Simulation summary

1. MnSe in P63/mmc: LAK volume 20.7 Å³/atom; vs expt.: MnSe (P63mc): volume 24.70 Å³/atom (diffraction)